Calculated properties

Crystal, Space group, System, Functional, Remark, Result, experimental value
Ga2Al3P3As2, R3m, "+1.5% biaxial strain in the (0001) plane, other dimensions held", PBE, -, mean nearest-neighbour (NN) spacing 2.425 Å; d_min(Ga–first shell) 2.402 Å; maximum distance from Ga to its first-shell neighbors 2.500 Å, -
Fe3GeS4O, P-6m2, with the lattice vectors of V3GeS4O, PBE, -, mean nearest-neighbour (NN) spacing 2.229 Å; mean distance d_avg of the 5 nearest atoms from the Fe site 2.474 Å, -
La3FeAl2O9, Cmmm, "+4.5% biaxial strain in (001), no Poisson relaxation", PBEsol, -, mean nearest-neighbour (NN) spacing 2.072 Å; d_min(Fe–first shell) 1.881 Å; maximum distance from Fe to its first-shell neighbors 2.048 Å, -
TiNbCN, R3m, under +2.25% shear between [1-100] and [0001], PBE, -, mean nearest-neighbour (NN) spacing 2.148 Å; d_min(Nb–first shell) 2.184 Å; maximum distance from Nb to its first-shell neighbors 2.250 Å, -
Nb2Co3Ag, R-3m, "uniaxially strained by -1.5% along [1-100], zero transverse strain", PBE, -, mean nearest-neighbour (NN) spacing 2.550 Å; d_min(Nb–first shell) 2.795 Å; maximum distance from Nb to its first-shell neighbors 3.089 Å, -
BaPbHf2O6, Pmm2, -, PBEsol, doubtful, mean nearest-neighbour (NN) spacing 2.180 Å; cell length b 8.266 Å; mean distance d_avg of the 6 nearest atoms from the Hf site 2.075 Å, -
HfSnTe3S, Pm, under +4.5% shear between [010] and [100], r²SCAN+D3(BJ), -, mean nearest-neighbour (NN) spacing 2.716 Å; d_min(Sn–first shell) 2.812 Å; maximum distance from Sn to its first-shell neighbors 3.321 Å, -
TiPtAl2, Fm-3m, with the lattice vectors of TiNiAl2, PBE, -, mean nearest-neighbour (NN) spacing 2.642 Å; mean distance d_avg of the 8 nearest atoms from the Pt site 2.642 Å, -
HgZnOSe, P3m1, with the lattice vectors of HgZnOS, PBEsol, -, mean nearest-neighbour (NN) spacing 2.187 Å; mean distance d_avg of the 4 nearest atoms from the Se site 2.530 Å, -
Mn2GaAlGe2, P4mm, "-2.4% biaxial strain in (110), no Poisson relaxation", PBEsol, -, mean nearest-neighbour (NN) spacing 2.452 Å; d_min(Ge–first shell) 2.440 Å; maximum distance from Ge to its first-shell neighbors 2.743 Å, -
Si2C3, I-4m2, +1.8% shear strain between [110] and [001], PBE, -, mean nearest-neighbour (NN) spacing 1.812 Å; d_min(C–first shell) 1.705 Å; maximum distance from C to its first-shell neighbors 1.877 Å, -
SnSiO4, P2, "+2.4% biaxial strain in the (100) plane, other dimensions held", PBEsol, -, mean nearest-neighbour (NN) spacing 1.722 Å; d_min(Si–first shell) 1.629 Å; maximum distance from Si to its first-shell neighbors 1.654 Å, -
MgSiP2, I-42d, with the lattice vectors of MgSiAs2, PBEsol, -, mean nearest-neighbour (NN) spacing 2.409 Å; mean distance d_avg of the 4 nearest atoms from the P site 2.493 Å, -
NaLi2H3, P-3m1, "uniaxially strained by +2% along [11-20], zero transverse strain", PBEsol, -, mean nearest-neighbour (NN) spacing 2.108 Å; d_min(Li–first shell) 2.071 Å; maximum distance from Li to its first-shell neighbors 2.105 Å, -
VSTe, P3m1, with the lattice vectors of HfSTe, rVV10, -, mean nearest-neighbour (NN) spacing 2.594 Å; average distance from the V site to the atoms in its nearest-neighbour shell 2.556 Å, -
VNbCN, P3m1, "+3% biaxial strain in (11-20), no Poisson relaxation", PBE, -, mean nearest-neighbour (NN) spacing 2.151 Å; d_min(Nb–first shell) 2.217 Å; maximum distance from Nb to its first-shell neighbors 2.265 Å, -
B-Ta2O5, C2/c, -, PBE, doubtful, mean nearest-neighbour (NN) spacing 1.907 Å; lattice parameter a 12.94 Å, "a = 12.785, b = 4.854, c = 5.528 Å (X-ray powder diffraction, on the paper's own axes)"
GaAl2PN4, Pmm2, with the lattice vectors of GaAl2BN4, PBE+D3(BJ), -, mean nearest-neighbour (NN) spacing 1.724 Å; average distance from the P site to the atoms in its nearest-neighbour shell 1.688 Å, -
NbTe2, -, "2D sheet, with the lattice vectors of VTe2", PBE, -, mean nearest-neighbour (NN) spacing 2.802 Å; thickness t measured between outermost atomic centres 3.759 Å; mean distance d_avg of the 6 nearest atoms from the Nb site 2.802 Å, -
Cd5ZnS5Se, P2, "uniaxially strained by +3% along [001], zero transverse strain", r2SCAN, -, mean nearest-neighbour (NN) spacing 2.498 Å; d_min(Zn–first shell) 2.381 Å; maximum distance from Zn to its first-shell neighbors 2.382 Å, -
HgGa2, I4/mcm, on the lattice of AuGa2, PBE, -, mean nearest-neighbour (NN) spacing 2.603 Å; mean distance d_avg of the 10 nearest atoms from the Hg site 2.812 Å, -
ScNbH2, Pmmm, "uniaxially strained by +2.4% along [100], zero transverse strain", PBE, -, mean nearest-neighbour (NN) spacing 1.964 Å; d_min(Nb–first shell) 1.942 Å; maximum distance from Nb to its first-shell neighbors 1.942 Å, -
TaMoSe2Te2, P-6m2, "uniaxially strained by +2.4% along [1-100], zero transverse strain", rev-vdW-DF2, -, mean nearest-neighbour (NN) spacing 2.673 Å; d_min(Mo–first shell) 2.727 Å; maximum distance from Mo to its first-shell neighbors 2.741 Å, -
AgS4Cl, I41/a, on the lattice of AgS4Br, PBEsol, -, mean nearest-neighbour (NN) spacing 2.254 Å; mean distance d_avg of the 8 nearest atoms from the Cl site 3.321 Å, -